First-principles data

Q: What does an optimally tuned hybrid with spin-orbit coupling give for β-Sb2O3?
A: The calculated bandgap energy is 3.3 eV.
In experiments on Sb2O3 (Pccn), the band gap is 3.32 eV (powder, UV-Vis diffuse reflectance).

Task: estimate the DFT (PBE) result for Cs4Ba2As2Te (I4/mmm).
Answer: volume per atom 51 A^3/atom

Q: What does HSE06 hybrid DFT give for Be3NbN3 (P-6m2)?
A: The calculated bandgap energy is 2.0 eV.

Q: What does r2SCAN meta-GGA give for CaCdF4 (P4/mmm)?
A: The magnetic moment is 0.0 μ_B/atom.